Simulation summary

intermetallic PdPt3Pb4 in No. 189 / r²SCAN / volume: 23 Å³/atom
Lu2YN3 (lutetium yttrium nitride) in No. 71 / r²SCAN / volume: 14 Å³/atom
carbon in No. 71 / HSE06+D3 / volume: 10 Å³/atom; vs experimental value: volume 10.30 Å³/atom (diffraction)
Re3B4 in P63/mmc / GGA-PBEsol / volume: 10 Å³/atom
Na2CuVO4 (sodium copper vanadium oxide) in No. 31 / r²SCAN / volume: 13 Å³/atom
Mg2Rh2Hg in Cmcm / r²SCAN / volume: 16 Å³/atom
tricalcium tungstate in No. 146 / r²SCAN+U / volume: 13 Å³/atom; vs experimental value: Ca3WO6 (P21/c): volume 12.91 Å³/atom (diffraction)
NiCo4Te10 (nickel cobalt telluride) in No. 58 / r²SCAN / volume: 23 Å³/atom
Bi16O25 (bismuth oxide) in No. 1 / r²SCAN / volume: 17 Å³/atom
Ag16In7Ga8MoTe16Se16 in No. 3 / r²SCAN+rVV10 / volume: 29 Å³/atom
intermetallic YScMg14 in No. 38 / r²SCAN / volume: 23 Å³/atom
Ba5W4O15 (barium tungsten oxide) in No. 164 / r²SCAN / volume: 14 Å³/atom